First-principles data

crystal  space group  case  expt.  functional  remark  result
ordered Sc0.6Al0.4N  I4/mmm  -  -  r²SCAN  -  volume 10.3 Å³ per atom
MgGaAlO4  Imma  -1.6% uniaxial strain parallel to [100]  -  PET-OMAD-S (machine-learned potential)  -  volume 9.9 Å³ per atom
K2TeCl6  Fm-3m  -  volume 28.96 Å³/atom (diffraction)  MACE-MPA-0 (machine-learned potential)  -  volume 31.4 Å³ per atom
Na2AgSn  P63/mmc  +0.75% uniaxial strain along [0001]  -  GGA-PBE  -  density of states within about 0.2 eV of the Fermi level 0.549 states/eV per atom; energy relative to the unstrained cell 0.041 meV/atom; uniaxial stress, positive in tension 0.192 GPa
ZrWN2  P-3m1  -  -  LDA  -  density of states within about 0.2 eV of the Fermi level 0.301 states/eV per atom; mean Fermi velocity 3.578 10⁵ m/s
ordered CdS0.5Se0.5  P-4m2  +2% strain along the [100] axis, no transverse cell relaxation  -  Stillinger-Weber (force field)  without LO-TO splitting  highest zone-center phonon frequency 363 cm⁻¹
Ag2HN  R3m  -  -  r2SCAN+rVV10  doubtful: it includes the strain energy of another functional's geometry  formation energy 0.61 eV per atom
Pd  Fm-3m  -  volume 14.75 Å³/atom (diffraction)  GGA-PBE  -  volume 15.4 Å³ per atom
Ti3Ta2Cu5  P3m1  -  -  EAM (force field)  -  volume 15.3 Å³ per atom
CoPtSi2  P21  -  -  GGA-PBEsol  -  density of states within about 0.2 eV of the Fermi level 0.394 states/eV per atom
Fe15Co  Pm-3m  +1% uniaxial strain parallel to [001]  -  GGA-PBEsol  -  density 8.476 g/cm³; mean distance to the nearest neighbour 2.424 Å; shortest distance from Fe to its first shell of neighbours 2.422 Å; longest distance from Fe to its first shell of neighbours 2.428 Å; mean transverse strain -0.334 %
LaScO3  R-3c  pressurized to 4 GPa  -  SCAN  -  mean electron effective mass 1.12 electron masses
Ir2ZnB2  I4/mmm  biaxial ε∥ = -2.4%, (001) plane  -  GGA-PBE  -  strain normal to the (001) plane 2.943 %
Ag3Cu3Sn2  Pm  -1.5% uniaxial strain parallel to [010]  -  LDA  -  lattice constant a 5.001 Å; lattice constant b 4.400 Å; lattice constant c 5.648 Å; density 10.05 g/cm³; mean distance to the nearest neighbour 2.698 Å; shortest distance from Sn to its first shell of neighbours 2.696 Å
Hf4Nb3  Imm2  -  -  r2SCAN+rVV10  doubtful: it includes the strain energy of another functional's geometry  formation energy 0.21 eV per atom
CdI2-type NiO2  -  biaxial ε∥ = -0.5%, (0001) plane  -  PBE+D3(BJ)  -  lattice constant a 2.804 Å; lattice constant c 4.409 Å; density 5.016 g/cm³; mean distance to the nearest neighbour 1.877 Å; shortest distance from Ni to its first shell of neighbours 1.877 Å; longest distance from Ni to its first shell of neighbours 1.877 Å
4H-ZnS  -  P63mc symmetry prior to optimization  volume 19.81 Å³/atom (4-layer polytype, diffraction)  GGA-PBE  -  volume 20.3 Å³ per atom
ScN  Fm-3m  fixed TbN cell  -  GGA-PBE  -  bulk modulus 56 GPa
ReFeCoNi  Pmmm  -  -  GGA-PBE  not the ground state  formation energy 0.10 eV per atom
Sr2PbNbO6  Fm-3m  -  -  LDA  -  volume 14.8 Å³ per atom
ordered GaP0.5As0.25Sb0.25  Amm2  -3% uniaxial strain parallel to [100]  -  GFN1-xTB (tight binding)  -  energy relative to the unstrained cell 6.318 meV/atom; uniaxial stress, positive in tension -2.867 GPa
FePtNi2  Pmm2  -  -  GGA-PBEsol  -  net magnetic moment 1.12 μB per atom
BiTaO4  Cmmm  -  BiTaO4 (P-1): band gap 3.06 eV (powder, UV-vis diffuse reflectance)  GGA-PBEsol  -  calculated smallest direct gap 1.692 eV
ordered HgSe0.25Te0.5S0.25  Aem2  biaxial ε∥ = -2.25%, (001) plane  -  SevenNet-0 (machine-learned potential)  -  volume 32.4 Å³ per atom
MoIr  R-3m  biaxial ε∥ = +1.5%, (0001) plane  -  PBE+SOC  -  density of states within about 0.2 eV of the Fermi level 0.816 states/eV per atom; mean Fermi velocity 5.939 10⁵ m/s
Fe3V2Sn3  Ibam  -  -  GGA-PBE  -  formation energy 0.23 eV per atom
La2Mn3AuSi4  P-4m2  -  -  GGA-PBEsol  -  net magnetic moment 0.63 μB per atom
BaPd2As2  C2/m  -  -  GGA-PBE  -  volume 21.9 Å³ per atom
ScInN2  Cm  -1.2% uniaxial strain along [100]  -  PET-OMAD-S (machine-learned potential)  -  volume 11.8 Å³ per atom
SnSi2Ge3  I-4m2  biaxial ε∥ = +0.75%, (001) plane  -  PBE0  -  calculated band gap 1.43 eV
AlN  P-6m2  -  AlN (F-43m): highest zone-centre phonon 646 cm⁻¹ (film, infrared spectroscopic ellipsometry)  rev-vdW-DF2  without LO-TO splitting  highest zone-center phonon frequency 847 cm⁻¹
NiCl2  P-3m1  -  -  rev-vdW-DF2  -  lowest optical phonon at the zone centre (negative if imaginary) 170.4 cm⁻¹